Simulation summary

Compound & Symmetry & Case & Functional & Result & expt. \\
\hline
Ag$_5$Al & P4/mmm & +0.75% [100] uniaxial strain & DFT (PBEsol) & wavenumber of the lowest-lying optical phonon at the Brillouin zone centre (negative if imaginary) 58.71 cm-1 & - \\
RbLiZnO2 & P3m1 & - & B1WC & calculated band gap 3.11 eV & - \\
MgPt$_2$Ga & I4/mmm & - & PET-OMat-S (machine-learned potential) & incompressibility 149 GPa & - \\
AlB$_2$N$_3$ & I-4m2 & - & DFT (PBEsol) & wavenumber of the lowest-lying optical phonon at the Brillouin zone centre (negative if imaginary) 330.2 cm-1; average κ$_L$ at 300 K 191.5 W m-1 K-1; lattice contribution to the thermal conductivity normal to the c axis at 300 K 221.0 W m-1 K-1; mean phonon thermal conductivity κ$_{ph}$ at 300 K, excluding phonon-isotope scattering 205.0 W m-1 K-1 & - \\
cubic Y2O3 & Ia-3 & - & LC-ωPBE+SOC & V/N 14.9 A^3/atom & volume 14.90 Å³/atom (295 K, diffraction) \\
TiPtSi & F-43m & - & r2SCAN meta-GGA & V/N 16.9 A^3/atom & - \\
MnFeIr$_6$Al$_4$ & C2/m & - & HISS & density of states within about 0.4 eV of the Fermi energy 0.106 states/eV per atom; spin polarization near the Fermi level 43.98 %; maximum spin magnetic moment on a single atom 4.228 μ_B; MnIr$_3$Al$_2$–FeIr$_3$Al$_2$ mixing energy (P-3m1 endmembers as reference) -17.69 meV per atom & - \\
PtAu$_4$ & I4/m & (100)-plane biaxial strain: -0.75% & r2SCAN meta-GGA & unit-cell parameter c 4.075 Å; ρ 19.24 g cm⁻³; average nearest-neighbor distance 2.860 Å; shortest bond length from Pt to its first coordination sphere 2.864 Å; longest Pt–X distance (X = first-shell neighbor) 2.893 Å; ε$_⊥$ (normal to the (100) plane) 1.228 % & - \\
RbScO2 & P4/nmm & - & vdW-DF-cx & V/N 17.4 A^3/atom & RbScO2 (P63/mmc): volume 14.63 Å³/atom (diffraction) \\
Ta$_2$MoWS$_8$ & P1 & - & r2SCAN+D3(BJ) & ρ 6.705 g cm⁻³; average nearest-neighbor distance 2.419 Å; unit cell dimension a 6.342 Å; lattice parameter b 6.508 Å; unit-cell parameter c 6.516 Å; average nearest-neighbor distance around W (CN = 6) 2.414 Å & - \\
ZnAlAsSe & R3m & -0.5% biaxial strain in the (0001) plane & HSE06 hybrid DFT & calculated minimum direct band gap 2.458 eV & - \\
PtAuAgZn & P4mm & - & PET-MAD-S 1.6 (machine-learned potential) & c$_{44}$ 45.13 GPa; Poisson's ratio from the Hill-averaged bulk and shear moduli 0.362; aggregate compressional wave velocity V$_P$ 3.451 km s⁻¹; speed of sound (shear waves, polycrystal) 1.603 km s⁻¹; Debye temperature from elastic constants 213.4 K & - \\